DFT results

When AgNO3 (R-3c) is measured, a = 5.174, c = 17.018 Å (calcite type (NaNO3 structure), hexagonal cell, 483 K). When AgNO3 (Pbca) is measured, the density is 4.35 g/cm³ (298 K). According to HSE06, rhombohedral AgNO<sub>3</sub> in R-3c has a density ρ of 4.045 g/cc, a mean nearest-neighbour (NN) spacing of 1.497 Å, an a-axis lattice constant of 5.224 Å, a c lattice constant of 17.70 Å and a ⟨d<sub>NN</sub>⟩ (Ag site, 6-fold coordination) of 2.515 Å.

According to GGA-PBEsol, orthorhombic La<sub>2</sub>PdSi in Amm2 (remark: without LO-TO splitting) has an ω<sub>max</sub>(Γ) of 252 1/cm.

According to r²SCAN+D3(BJ)-ATM, rhombohedral CsRb<sub>2</sub>BiF<sub>6</sub> in R3 has a heat of formation of -2.9 eV per atom.

At the LDA level, cubic Ba<sub>2</sub>AlTaO<sub>6</sub> in Fm-3m shows an average electron effective mass of 0.82 m_e.

According to r²SCAN, tetragonal Ag<sub>3</sub>In in I4/mmm has a bulk resistivity at room temperature of 5 μΩ cm.

At the optB88-vdW level, Ca2SnSe3 in P-3m1 shows a minimum optical phonon frequency ω<sub>min</sub> at the Γ point (imaginary modes negative) of 61.47 1/cm.

At the spline MEAM (force field) level, lonsdaleite Si (+2% biaxial strain in the (11-20) plane, other dimensions held) shows a strain-induced change in total energy of 13.00 meV atom⁻¹ and an average in-plane normal stress (+ tensile, − compressive) of 4.962 GPa.

At the PBEsol+SOC level, CrFe2Pd2 in I4/mmm (at 4.5 GPa) (remark: doubtful: the result may owe much to the strain of another method's geometry) shows an average DOS within approximately ±0.2 eV of the Fermi level of 1.057 states/eV per atom and a maximum atom-resolved spin moment of 2.467 Bohr magnetons.

At the HISS level, monoclinic Ni<sub>2</sub>AuZn in C2/m shows a calculated bandgap of 0.0 eV.

At the PET-MAD-S 1.6 (machine-learned potential) level, hexagonal SrHgSn in P6<sub>3</sub>mc (-1% uniaxial strain along [0001]) (remark: without LO-TO splitting) shows an ω<sub>max</sub>(Γ) of 136 1/cm.

According to SCAN, trigonal ordered Si<sub>0.5</sub>Ge<sub>0.25</sub>Sn<sub>0.25</sub> in P3m1 (at 1.5 GPa) has a calculated bandgap of 0.0 eV.

According to GGA-PBEsol, tetragonal ordered Y<sub>3</sub>CdAl<sub>0.5</sub>In<sub>1.5</sub> in I4mm has an elastic constant C<sub>33</sub> of 81.94 GPa, an elastic constant C<sub>44</sub> of 55.00 GPa, a Poisson's ratio (Voigt–Reuss–Hill average) of 0.296, a longitudinal sound velocity v<sub>l</sub> (polycrystalline) of 4.125 km/s, a speed of sound (shear waves, polycrystal) of 2.219 km/s and a Debye temperature derived from elastic moduli of 252.5 K.

Measurements on Mg0.5Zn0.5O (alloy) find a band gap of 4.5 eV (film). At the GGA-PBEsol level, rhombohedral ordered Mg<sub>0.5</sub>Zn<sub>0.5</sub>O in R-3m (+1.8% shear strain between [0001] and [11-20]) shows a calculated bandgap of 2.6 eV.

Experiment gives unstrained ZnO (P63mc) a volume of 11.90 Å³/atom (293 K, diffraction). According to vdW-DF2, zinc blende ZnO (+0.8% biaxial strain in the (110) plane) has a volume of 13 A^3/atom.

At the LAK level, trigonal MgLaNi<sub>2</sub>Ge<sub>2</sub> in P-3m1 shows a volume of 18 A^3/atom.

At the TM level, GaZn2CsSe4 in I222 shows a volume of 29 A^3/atom.

According to HSE06, Zr2Mg in I4/mmm (on the lattice of Zr2Cd) (remark: without LO-TO splitting) has an ω<sub>max</sub>(Γ) of 248 1/cm.

According to GGA-PBEsol, MgGa2PbN4 in Pmm2 has a Hill shear modulus of 67.39 GPa, a Young's modulus (Voigt–Reuss–Hill average) of 174.0 GPa, a Poisson's ratio (Voigt–Reuss–Hill average) of 0.291, a longitudinal sound velocity v<sub>l</sub> (polycrystalline) of 5.825 km/s, a speed of sound (shear waves, polycrystal) of 3.163 km/s and a Debye temperature derived from elastic moduli of 445.0 K.

According to HSE06, rhombohedral ZnAl<sub>2</sub>GeO<sub>6</sub> in R3 (on the lattice of ZnAl2SnO6) has a calculated min. direct gap of 4.985 eV.

At the LDA level, cubic HfPdGe in F-43m shows an average electron effective mass of 0.62 m_e.

In the lab, Nb2CSb (P63/mmc) shows a = 3.329, c = 13.21 Å (powder, X-ray diffraction). At the r²SCAN level, Nb<sub>2</sub>CSb MAX phase shows a density ρ of 8.311 g/cc, a mean nearest-neighbour (NN) spacing of 2.400 Å, an a-axis lattice constant of 3.383 Å, a c lattice constant of 12.88 Å and a ⟨d<sub>NN</sub>⟩ (Nb site, 3-fold coordination) of 2.236 Å.

At the GGA-PBEsol level, MgCdZnO3 in P3m1 (-0.5% biaxial strain in the (0001) plane) (remark: without LO-TO splitting) shows an ω<sub>max</sub>(Γ) of 595 1/cm.

At the r²SCAN level, monoclinic La<sub>2</sub>NiPtSi<sub>2</sub> in Pc shows a heat of formation of -1.0 eV per atom.

At the DD-PBE0 level, Ba3SrTaNbO9 in P3m1 shows a calculated bandgap of 5.3 eV.

At the HSE06 level, tetragonal LaCuN in P4/nmm shows an average DOS within approximately ±0.2 eV of the Fermi level of 0.212 states/eV per atom.

According to mBEEF, tetragonal PdIr<sub>7</sub>Si<sub>4</sub> in I-42m has a calculated bandgap of 0.0 eV.

At the r²SCAN level, TiMoIr3Co3 in P-4m2 shows a density ρ of 14.44 g/cc, a mean nearest-neighbour (NN) spacing of 2.607 Å, an a-axis lattice constant of 3.726 Å, a c lattice constant of 7.432 Å and a ⟨d<sub>NN</sub>⟩ (Ir site, 12-fold coordination) of 2.637 Å.

According to LDA, orthorhombic FeNO<sub>2</sub>F<sub>6</sub> in Cmmm (at 6 GPa) has a total magnetic moment per atom of 0.3 Bohr magnetons per atom.

In the lab, Mg2Si (antifluorite, Fm-3m) shows a band gap of 0.77 eV (0 K, indirect). According to TM, Mg2Si in P-62m has a calculated bandgap of 0.0 eV.

According to LDA, B1 NaBr (+1.12% shear strain between [110] and [001]) has a strain-induced change in total energy of 0.104 meV atom⁻¹ and a shear stress τ of 0.121 GPa.

Experiment gives MgZn3Te4 (alloy, F-43m) a band gap of 2.4 eV (UV-vis-NIR transmittance). At the revM11 level, MgZn3Te4 in P3m1 shows a calculated min. direct gap of 6.480 eV.

As measured, GeSe2 (P21/c) has a formation enthalpy of -102 kJ/mol, or -0.353 eV per atom (by combustion calorimetry in fluorine). At the MACE-MPA-0 (machine-learned potential) level, orthorhombic GeSe<sub>2</sub> in Pbcn (remark: doubtful: it relaxed to a cell whose proportions differ from the given one's by over 8%) shows a heat of formation of -0.1 eV per atom.